Crystal; Space group; System; Functional; Remark; Result; experiment
Au9Hf2Ti; P-3m1; -; MACE-MPA-0 (machine-learned potential); -; "isotropic shear modulus μ (Hill approximation) 21.45 GPa; Young's modulus (Voigt–Reuss–Hill average) 61.11 GPa; maximum phonon frequency at Γ (simulation cell) 143.2 cm⁻¹; enthalpy of mixing ΔH_mix from the Pm-3m end members TiAu3 and HfAu3 -4.641 meV atom⁻¹; νH 0.424; longitudinal wave velocity of the polycrystalline aggregate 3.156 km/s"; -
La2TeSeH2; P-6m2; on the lattice of Lu2TeSeH2; HISS; -; calculated min. direct gap 2.552 eV; -
Ge5P6Sn; Cm; at p = 3 GPa; r²SCAN+D3(BJ); -; mean atomic volume 21.0 Å3/atom; -
CaNiSn; P4/nmm; -; SevenNet-l3i5 (machine-learned potential); without LO-TO splitting; highest Γ-point phonon frequency 163 cm⁻¹; -
BLu2; Fm-3m; -; HSE03; -; calculated E_gap 0.00 eV; -
HfTa3Nb2C3; P3m1; -; DFT-PBEsol; -; formation energy per atom -0.62 eV per atom; -
Mg4N6NbTa; C2; -; DFT-HSE06; -; calculated min. direct gap 2.375 eV; -
Mn2B (dimanganese boride); I4/mcm; -; LDA+SOC; -; N(E) within ~0.2 eV of EF 0.828 states/eV per atom; -
Ba4Sr2Te3S3; Cm; -; DFT-PBEsol; -; formation energy per atom -1.91 eV per atom; -
As2Mg2Y; P-3m1; -; AM05; without LO-TO splitting; highest Γ-point phonon frequency 285 cm⁻¹; -
AlN2Y; P3m1; uniaxial strain ε = +3% along [1-100]; DFT-PBEsol; -; mean atomic volume 14.2 Å3/atom; -
HfNi6Sn; P4/mmm; -; DFT-PBEsol; -; "single-crystal elastic constant C33 280.4 GPa; single-crystal elastic constant C44 119.8 GPa; νH 0.293; longitudinal wave velocity of the polycrystalline aggregate 5.447 km/s; S-wave velocity of the polycrystalline material 2.949 km/s; Debye temperature from elastic constants 423.0 K"; -
Cu3Ir2Pt; P-6m2; -; DFT-PBEsol; without LO-TO splitting; highest Γ-point phonon frequency 242 cm⁻¹; -
W2Mo2Ir3Pt; Cmm2; -; PBEsol+DMFT; -; "largest persistent d-electron local moment in the paramagnet 0.047 μB; max. d-shell μ_inst 1.751 μB; effective mass enhancement 1.041"; -
InAlSe2; P-1; -; DFT-r2SCAN; -; compression modulus 17 GPa; -
Br3ClH3I2Lu3; Cm; -; r²SCAN+D3(BJ); -; formation energy per atom -1.73 eV per atom; -
As2Se3; P-3m1; at 2 GPa; rev-vdW-DF2; -; lowest zone-center optical phonon frequency (negative if imaginary) 70.40 cm⁻¹; -
Pt5Ti; Cmmm; -; MACE-MPA-0 (machine-learned potential); without LO-TO splitting; highest Γ-point phonon frequency 211 cm⁻¹; -
Pd3Sn; R-3m; -; DFT-PBEsol; -; mean atomic volume 15.7 Å3/atom; Pd3Sn (Pm-3m): volume 15.71 Å³/atom (diffraction)
AlCo2Cu; Fm-3m; -; revTPSS; -; net magnetic moment μ 0.31 μB/atom; -
BaCd2N2; P-3m1; -; BEEF-vdW; -; mean atomic volume 18.8 Å3/atom; -
Ag4Al; I4/m; -; DFT-r2SCAN; -; "N(E) within ~0.4 eV of EF 0.263 states/eV per atom; maximum phonon frequency at Γ (simulation cell) 240.9 cm⁻¹"; -
PtSr2Zn; R3m; -; DFT-PBEsol; without LO-TO splitting; highest Γ-point phonon frequency 194 cm⁻¹; -
AsCaPSi; I212121; -; PET-MAD-S 1.6 (machine-learned potential); without LO-TO splitting; highest Γ-point phonon frequency 489 cm⁻¹; -